Computed values

PET-OMat-S (machine-learned potential) run on Cd₂Pb₃S₂Se₃ [R3m] finished: volume per atom = 26.2 Å³/atom
r2SCAN+rVV10 run on Al₄As₅B [R3m] finished: volume per atom = 21.0 Å³/atom
LDA run on C15 TaCo2 [Fd-3m] finished: volume per atom = 11.9 Å³/atom [measured: volume 12.59 Å³/atom (diffraction)]
r2SCAN run on BaRh2Si [R-3m] finished: volume per atom = 21.4 Å³/atom